| Crystal | Symmetry | Case | Functional | Remark | Result | experimental value |
|---|---|---|---|---|---|---|
| Al8P5Sb3 | Amm2 | neutral vacancy on the phosphorus sublattice (site 1 of 4), periodic cell with 32 atoms | mTASK | - | M_tot per cell 0.998 μB; maximum local spin moment 0.122 μB | - |
| SrRhZn | P4/nmm | - | PBEsol | - | softest optical mode frequency at q = 0 (negative if unstable) 80.97 cm⁻¹ | - |
| Zn3TlInSe6 | R3 | - | DD-r2SCANH | - | calculated energy gap 1.26 eV | - |
| Ba2PdGa2 | - | (001)-oriented film, ≈11-Å-thick layer with the outermost Ga substituted by Cd, indices in the ordered crystal's lattice basis | MVS | doubtful: the run may have ended in a false, metastable or unconverged electronic or spin state | density of states N(E) averaged over approximately E_F ± 0.2 eV 0.771 states/eV per atom | - |
| Ca2ZnNAs | P21/m | (100) surface plane, 12.7 Å thick | SOGGA | - | E_vac − E_CBM 1.83 eV | - |
| Ba2BiTaO6 | R-3 | Te substituting for Bi, 1 in 4 | HSE12 | doubtful: the cell isn't fully relaxed | calculated width of the largest electronic gap close to E_F 2.091 eV; calculated E_gap (HOMO-LUMO) 2.091 eV; M_tot per cell 1 μB; maximum local spin moment 0.132 μB | Ba2BiTaO6 (R-3): band gap = 3.2 eV (film, 40 nm, optical absorption) |
| ZrIrAs | Imm2 | - | r2SCAN | - | cell parameter a 4.143 Å; unit cell dimension b 6.955 Å; unit-cell edge length c 7.250 Å; crystallographic density D_x 11.39 g/cc; average nearest-neighbor distance 2.569 Å; closest atom–atom distance 2.425 Å | - |
| Al5N3O3 | Pmm2 | S substituting for O (2-fold site), 1 in 12 | HSE06 | doubtful: it includes the strain energy of another functional's geometry | ΔE_sub 3.33 eV | - |